| Formula | Space group | Method | Remark | Volume per atom [Å³/atom] | experiment |
|---|---|---|---|---|---|
| intermetallic YRh2PdGa4 | R-3m, #166 | r²SCAN | - | 17 | - |
| strontium palladium gallium silicide SrPdGa2Si | C2, #5 | PET-OMat-S (machine-learned potential) | - | 20 | - |
| intermetallic Sc3Cu | Pnma, #62 | PET-OMat-S+D3(BJ) (machine-learned potential) | doubtful | 20 | - |
| molybdenum diphosphide | Cmc21, #36 | r²SCAN | - | 15 | - |
| aluminum scandium indium nitride AlSc2InN4 | P2/m, #10 | rev-vdW-DF2 | - | 11 | - |
| indium titanium oxide InTiO2 | C2/m, #12 | PBEsol | - | 14 | - |
| intermetallic IrRh2Al3 | P4/mmm, #123 | PET-MAD-S 1.6 (machine-learned potential) | - | 13 | - |
| intermetallic HfPdNiAl | P63mc, #186 | PET-OMat-S (machine-learned potential) | - | 16 | - |
| TiLiNaTeO6 | R3, #146 | r²SCAN | - | 12 | - |
| PbCdSTe | R3m | PBEsol | - | 26 | - |
| CrCuBaTeS2 | P21/m, #11 | SevenNet-0 (machine-learned potential) | - | 24 | - |
| silver cadmium gallium sulfide AgCd2GaS4 | I-42m, #121 | PBEsol | - | 23 | AgCd2GaS4 (Pmn21): volume = 23.30 Å³/atom (293 K, diffraction) |
| intermetallic Mg4Cu5Zn | P4/mmm, #123 | r²SCAN | - | 15 | - |
| AlAgSeSO8 | Cm, #8 | MACE-MPA-0 (machine-learned potential) | - | 14 | - |
| ZrCoHg | P-62m | PBEsol | - | 17 | - |
| RhIrSr6C6P4N2 | Pm, #6 | r²SCAN | - | 22 | - |
| intermetallic Pd4Au | Immm, #71 | SevenNet-0 (machine-learned potential) | - | 16 | - |
| lanthanum scandium oxide LaSc3O6 | R3, #146 | PBEsol | - | 12 | - |
| Ag2K2Rb2AsP | Pm, #6 | PET-OMAD-S+D3(BJ) (machine-learned potential) | - | 27 | - |
| SrScAgTe3 | P21/m | PBEsol | - | 28 | - |
| InGa5TeSe5 | Cm | r2SCAN+D3(BJ) | - | 26 | - |
| vanadium nitride V4N5 | I4/m, #87 | PET-MAD-S 1.6 (machine-learned potential) | - | 9 | - |
| Pt8Al | I4/mmm | PBEsol | - | 15 | - |
| nickel platinum silicide NiPtSi4 | P4/mmm, #123 | SCAN | - | 14 | - |
| tin sulfide Sn6S5 | C2/m, #12 | r²SCAN | - | 25 | - |
| sodium thallium iodide Na4TlI5 | Immm, #71 | r2SCAN+rVV10 | - | 35 | - |
| intermetallic TiCu8 | I4/mmm, #139 | r2SCAN+D3(BJ)-ATM | - | 12 | - |
| Ga6AsN5 | P31m, #157 | r²SCAN | - | 13 | - |
| intermetallic Ca4Au3Zn | Pmm2, #25 | MACE-MPA-0 (machine-learned potential) | - | 26 | - |
| strontium platinum tin arsenide SrPt2SnAs | P21/m, #11 | rMS-RPBEl | - | 21 | - |
| PtCu3 | Fmmm | r²SCAN | - | 13 | - |
| Bi2S2Te | Fmmm, #69 | PBEsol | - | 27 | - |